r2SCAN meta-GGA run on CaNb2O6 (space group C2/m) (remark: without LO-TO splitting) finished: highest phonon wavenumber at q = 0 (without LO–TO splitting) = 862 cm^-1; vs measured: CaNb2O6 (Pbcn): highest zone-centre phonon 904 cm⁻¹ (powder, FT-Raman at room temperature)
HSE06 hybrid DFT run on YCaSeS (space group R3m), shear strain of +1.2% between the [0001] and [1-100] directions (remark: without LO-TO splitting) finished: highest phonon wavenumber at q = 0 (without LO–TO splitting) = 281 cm^-1
r2SCAN meta-GGA run on RbScS2 (space group P63/mmc) (remark: without LO-TO splitting) finished: highest phonon wavenumber at q = 0 (without LO–TO splitting) = 372 cm^-1
DFT (PBEsol) run on CdSrCs2Cl6 (space group Fm-3m), -0.8% (110) biaxial strain (remark: without LO-TO splitting) finished: highest phonon wavenumber at q = 0 (without LO–TO splitting) = 286 cm^-1
r2SCAN meta-GGA run on Li4HF3 (space group Pm-3m) (remark: without LO-TO splitting) finished: highest phonon wavenumber at q = 0 (without LO–TO splitting) = 982 cm^-1
rVV10 run on germanium oxide (GeO2) (space group Ibam), P = 6 GPa (remark: doubtful: it relaxed to a cell whose proportions differ from the given one's by over 8%; without LO-TO splitting) finished: highest phonon wavenumber at q = 0 (without LO–TO splitting) = 760 cm^-1; vs measured: GeO2 (rutile-type, P42/mnm) at ambient pressure: highest zone-centre phonon 873 cm⁻¹ (300 K, micro-Raman spectroscopy)
SevenNet-l3i5 (machine-learned potential) run on InScY2N4 (space group Cmmm), -1% uniaxial deformation along [010] (remark: without LO-TO splitting) finished: highest phonon wavenumber at q = 0 (without LO–TO splitting) = 580 cm^-1
r2SCAN meta-GGA run on Au2Sr2PAs (space group P-6m2) (remark: without LO-TO splitting) finished: highest phonon wavenumber at q = 0 (without LO–TO splitting) = 181 cm^-1
PET-MAD-S 1.6 (machine-learned potential) run on PdLa2Si3 (space group Pmm2), +3% (001) biaxial strain (remark: without LO-TO splitting) finished: highest phonon wavenumber at q = 0 (without LO–TO splitting) = 382 cm^-1
DFT-LDA run on ZnO (space group F-43m), -1.6% uniaxial strain along [110] (remark: without LO-TO splitting) finished: highest phonon wavenumber at q = 0 (without LO–TO splitting) = 414 cm^-1; vs measured: ZnO (P63mc): highest zone-centre phonon 552 cm⁻¹ (the silent B1 mode, at 10 K, by inelastic neutron scattering, on a single crystal)
r2SCAN meta-GGA run on TaLaBa2O6 (space group C2/m) (remark: without LO-TO splitting) finished: highest phonon wavenumber at q = 0 (without LO–TO splitting) = 784 cm^-1
r2SCAN meta-GGA run on C15 Co2Nb (space group Fd-3m) (remark: without LO-TO splitting) finished: highest phonon wavenumber at q = 0 (without LO–TO splitting) = 359 cm^-1
HSE06 hybrid DFT run on CuPtBaGe2 (space group I-4m2) (remark: without LO-TO splitting) finished: highest phonon wavenumber at q = 0 (without LO–TO splitting) = 196 cm^-1
SevenNet-l3i5 (machine-learned potential) run on Ru2Lu (space group Fd-3m) (remark: without LO-TO splitting) finished: highest phonon wavenumber at q = 0 (without LO–TO splitting) = 298 cm^-1
DFT (PBEsol) run on Al9Nb2Ti (space group Fmmm), P = 2.5 GPa (remark: without LO-TO splitting) finished: highest phonon wavenumber at q = 0 (without LO–TO splitting) = 392 cm^-1
HSE06 hybrid DFT run on IrMo5 (space group Cmmm) (remark: without LO-TO splitting) finished: highest phonon wavenumber at q = 0 (without LO–TO splitting) = 273 cm^-1